[DFT-HSE06] AlP (space group R3m): computed E_gap = 2.6 eV [expt.: AlP (zincblende, F-43m): band gap = 2.45 eV (298 K, indirect)]
[DFT-HSE06] Li2CeSe2S (space group Cmmm): computed E_gap = 1.5 eV
[r2SCAN+U] Cd2VO3(PO4) (space group Cm, #8): shear elastic modulus = 35 GPa, Young's modulus E = 94 GPa
[DFT-r2SCAN] Rb2KTaSe4 (space group I-42m, #121): computed E_gap = 2.4 eV
[DFT-r2SCAN] GdRh2Si2 (space group I4/mmm): magnetic moment per atom = 0.0 μB per atom
[DFT-r2SCAN] LiYSiO4 (space group I-4, #82): bulk modulus = 129 GPa
[DFT-PBEsol] ScVGe (space group I4/mmm, #139): magnetic moment per atom = 0.0 μB per atom
[DFT-r2SCAN] ScTaBe2B2 (space group P-6m2, #187): ΔHf = -0.5 eV atom⁻¹
[r2SCAN+U] LiCaFeF6 (space group P312, #149): magnetic moment per atom = 0.6 μB per atom
[r2SCAN+U] bismuth manganite (space group P2_1/c, #14): computed E_gap = 0.4 eV [expt.: BiMnO3 (monoclinic distorted perovskite, C2/c): band gap = 0.9 eV (powder, soft X-ray emission and absorption)]
[PBEsol+DMFT at 600 K with a fixed double counting, paramagnetic] Sr3CrN3 (space group P63/m), double counting: fixed, kelvin: 600: PM-state E_gap (DMFT) = 0.0 eV, mass renormalisation factor within DMFT = 1.1, Sommerfeld coefficient γ per formula unit from DMFT = 5.5 mJ/(mol K²), DMFT long-time local moment along one axis in the paramagnetic state, maximum over sites = 0.1 μB, largest DMFT instantaneous local moment m_inst along the spin quantisation axis = 1.67 μB
[r2SCAN+U+rVV10] ferric chloride (space group C2/c, #15): magnetic moment per atom = 0.0 μB per atom